Calculated properties

Crystal, Symmetry, System, Method, Remark, Result, measured
MnNbO₄, Cmmm, -, DFT-PBEsol, not the ground state, GH 76.32 GPa; Young's modulus (Voigt–Reuss–Hill average) 194.4 GPa; maximum site-projected spin moment 3.544 μ_B; νH 0.274; polycrystalline longitudinal elastic wave velocity vl 6.810 km/s; polycrystalline transverse sound velocity 3.801 km/s, -
LiMg₇, P-6m2, (0001) plane strained biaxially by -0.5%, AM05, -, density of states within about 0.2 eV of the Fermi energy 0.387 states/eV per atom; energy relative to the unstrained structure 0.348 meV/atom; half-trace of the in-plane stress tensor (compression negative) -0.439 GPa, -
V2Ni, Fm-3m, at 6 GPa, DFT-r2SCAN, -, density of states within about 0.2 eV of the Fermi energy 1.736 states/eV per atom; average electron speed at the Fermi level 2.465 10⁵ m/s, -
Zr₄PtZn, C2/m, (001) plane strained biaxially by +1%, PW91, -, volume per atom 20 Å³/atom, -
K₄P₃Br₃, Cm, -, HSE06@PBE, -, computed bandgap 2.6 eV, -
TiAlI₆, R3, -, DFT (LDA), -, volume per atom 33 Å³/atom, -
CdSnCuO3, P4mm, -, DFT-r2SCAN, doubtful, density of states within about 0.4 eV of the Fermi energy 0.234 states/eV per atom, -
ordered ZnS₀.₅Se₀.₅, P-4m2, -, DFT-PBE, -, length of lattice vector a 3.948 Å; unit cell dimension c 5.582 Å; ρ 4.614 g cm⁻³; nearest-neighbor distance averaged over all atoms 2.397 Å; shortest Zn nearest-neighbour distance 2.377 Å; longest Zn–X distance (X = first-shell neighbor) 2.460 Å, -
In₃Ga₂P₄As, R3m, at a pressure of 8 GPa, DFT-PBEsol, -, volume per atom 22 Å³/atom, -
rock-salt CdTe, Fm-3m, (001) plane strained biaxially by -0.5%, DFT-r2SCAN, -, volume per atom 28 Å³/atom, unstrained CdTe (F-43m): volume 34.01 Å³/atom (diffraction)
CaF2-type CoSi₂, -, at a pressure of 5 GPa, DFT (LDA), -, wavenumber of the lowest-lying optical phonon at the Brillouin zone centre (negative if imaginary) 358.6 cm-1, -
Ti3WSi4, Pmmm, -, TPSS, -, computed bandgap 0.0 eV, -